First-principles data

Q: What does PBE+D3(BJ) give for NbSe2 (space group P63/mmc)?
A: The formation energy is -0.9 eV/atom.

Task: estimate the PBE+D3(BJ) result for NbMoS4 (space group Cm).
Answer: formation energy -1.1 eV/atom

In the lab, PbI2 (P-3m1) shows a formation enthalpy of -175.48 kJ/mol (298 K).
Task: estimate the r²SCAN+D3(BJ) result for 10H-PbI2 (space group P3m1).
Answer: formation energy -1.0 eV/atom

Q: What does LDA give for Sn2ZrTiO6 (space group P4mm) (remark: doubtful: it includes the strain energy of another functional's geometry)?
A: The formation energy is -2.7 eV/atom.

Task: estimate the r²SCAN+rVV10 result for Cs2SiCl3F3 (space group Fmm2) (remark: doubtful: it includes the strain energy of another functional's geometry).
Answer: formation energy -2.6 eV/atom

Q: What does AM05 give for Sc4InN5 (space group I4/m) (remark: doubtful: it includes the strain energy of another functional's geometry)?
A: The formation energy is -1.5 eV/atom.

Task: estimate the GGA-PBEsol result for TiWGe2Si2 (space group F222).
Answer: formation energy -0.3 eV/atom

Task: estimate the GGA-PBE result for MnFeNi2 (space group P4/mmm).
Answer: formation energy 0.0 eV/atom

Task: estimate the optB88-vdW result for Au4In4SnSb3 (space group Amm2) (remark: doubtful: it includes the strain energy of another functional's geometry).
Answer: formation energy 0.0 eV/atom

Q: What does GGA-PBE give for MnFe2Ni9 (space group P4/mmm) (remark: doubtful: it includes the strain energy of another functional's geometry)?
A: The formation energy is -0.1 eV/atom.

Q: What does GGA-PBE give for a 2D sheet of InGa3Te2SeS?
A: The formation energy is -0.4 eV/atom.

Q: What does SevenNet-l3i5 (machine-learned potential) give for NbMoIr2Si2 (space group Pmc21)?
A: The formation energy is -0.7 eV/atom.

Q: What does rev-vdW-DF2 give for NbWMoS6 (space group Cm) (remark: doubtful: it includes the strain energy of another functional's geometry)?
A: The formation energy is -1.1 eV/atom.

Q: What does LDA give for Sc2InAlN4 (space group C2/m) (remark: doubtful: it includes the strain energy of another functional's geometry)?
A: The formation energy is -1.7 eV/atom.

Q: What does GGA-PBEsol give for Rb2AgBiBr6 (space group P4/mmm)?
A: The formation energy is -1.2 eV/atom.

When SiO2 (P41212) is measured, the formation enthalpy is -909 kJ/mol (α-cristobalite, 298 K).
Q: What does PW91 give for low cristobalite (SiO2) (remark: doubtful: it includes the strain energy of another functional's geometry)?
A: The formation energy is -2.9 eV/atom.

Task: estimate the MACE-MPA-0+D3(BJ) (machine-learned potential) result for SnGe2S2O4 (space group P1).
Answer: formation energy -1.3 eV/atom

In the lab, SnO (P4/nmm) shows a formation enthalpy of -286 kJ/mol (298 K).
Task: estimate the r²SCAN+D3(BJ) result for alpha-SnO (space group P4/nmm).
Answer: formation energy -1.4 eV/atom

Task: estimate the r²SCAN result for TaW3Mo2 (space group Cm).
Answer: formation energy -0.1 eV/atom

Q: What does r²SCAN give for BiTaN2S (space group P-6m2)?
A: The formation energy is -0.5 eV/atom.

Task: estimate the LDA result for In3GaTe4 (space group I-42m) (remark: doubtful: it includes the strain energy of another functional's geometry).
Answer: formation energy -0.2 eV/atom

Q: What does PET-OMAD-S (machine-learned potential) give for ScIn3Ga2N6 (space group Cm)?
A: The formation energy is -0.5 eV/atom.

Experimentally, La4Pb3 (I-43d) has a formation enthalpy of -489.1 kJ/mol, or -0.7242 eV/atom (300 K, direct isoperibol calorimetry).
Task: estimate the MACE-MPA-0 (machine-learned potential) result for La4Pb3 (space group I-43d).
Answer: formation energy -0.6 eV/atom

Q: What does GGA-PBE give for CdInAlO4 (space group Imma)?
A: The formation energy is -1.9 eV/atom.

Q: What does GGA-PBEsol give for Ga4Sc3AlP8 (space group Fmm2)?
A: The formation energy is -0.6 eV/atom.

Q: What does LDA give for In4PAs3 (space group Amm2)?
A: The formation energy is -0.2 eV/atom.

As measured, YRh (Pm-3m) has a formation enthalpy of -0.789 eV/atom.
Task: estimate the GGA-PBEsol result for CsCl-type YRh.
Answer: formation energy -0.8 eV/atom

Q: What does SevenNet-l3i5 (machine-learned potential) give for CrMo3C2N2 (space group P-6m2)?
A: The formation energy is -0.2 eV/atom.

Task: estimate the RPBE result for LaScTaNbO8 (space group Cm) (remark: doubtful: it includes the strain energy of another functional's geometry).
Answer: formation energy -2.9 eV/atom

Task: estimate the r²SCAN result for chalcopyrite MgSiP2 (space group I-42d).
Answer: formation energy -0.5 eV/atom

Q: What does GGA-PBEsol give for Cd2Al3GaSe8 (space group C2)?
A: The formation energy is -0.7 eV/atom.

Q: What does PET-OMAD-S (machine-learned potential) give for SnGe3S6Se2 (space group R-3m)?
A: The formation energy is -0.3 eV/atom.